Calculated properties

B1 LaTe; LDA; average volume per atom: 32 A^3/atom; vs expt.: volume = 33.32 Å³/atom (diffraction)